Simulation summary

potassium yttrium fluoride (KYF4) (space group R-3m, No. 166) (+3% shear deformation between [0001] and [1-100]) was studied in GGA-PBE (remark: without LO-TO splitting), where its ω_max(Γ) equals 437 cm-1.

Within PBE+D3(BJ), CdI2-type Se2Sn (+0.5% uniaxial deformation along [11-20]) (remark: without LO-TO splitting) is found to have an ω_max(Γ) of 239 cm-1.

Within GGA-PBE, CoMoSi2 (space group P4/mmm) (remark: without LO-TO splitting) is found to have an ω_max(Γ) of 403 cm-1.

Within MACE-MPA-0+D3(BJ) (machine-learned potential), Ga2SeTe (space group P-3m1, No. 164) (-1.5% uniaxial deformation along [1-100]) (remark: without LO-TO splitting) is found to have an ω_max(Γ) of 275 cm-1.

Within PET-OMat-S (machine-learned potential), palladium nickel germanide (PdNi3Ge4) (space group Pm, No. 6) (remark: without LO-TO splitting) is found to have an ω_max(Γ) of 263 cm-1.

Within PET-MAD-S 1.6 (machine-learned potential), Ge3Si (space group R-3m) (+1.5% biaxial strain in the (0001) plane, other dimensions held) (remark: without LO-TO splitting) is found to have an ω_max(Γ) of 455 cm-1.

SrAlSi (space group P-6m2) was studied in PET-OMat-S (machine-learned potential) (remark: without LO-TO splitting), where its ω_max(Γ) equals 425 cm-1.

wurtzite MgO (space group P63mc) (on the lattice of ZnO) was studied in GGA-PBEsol (remark: without LO-TO splitting), where its ω_max(Γ) equals 532 cm-1. As measured, unstrained MgO (rocksalt, Fm-3m) has a highest zone-centre phonon of 396 cm⁻¹ (single crystal, 300 K, infrared spectroscopic ellipsometry).